Simulation summary

Calculations on the (110) surface of tetragonal OZn (space group I4/m) (film thickness 11.6 Å) with HSE06 yield a computed smallest direct gap of 3.039 eV. When bulk OZn (P63mc) is measured, the band gap is 3.4 eV.
Calculations on the Nb<sub>Bi</sub> defect in monoclinic Ba<sub>2</sub>BiO<sub>6</sub>Ta (space group C2/m) (on 1 of 4 sublattice sites) with HLE17 yield a net spin magnetization integrated over the cell of 1.999 μ_B and a maximum atom-resolved spin moment of 1.397 μ_B.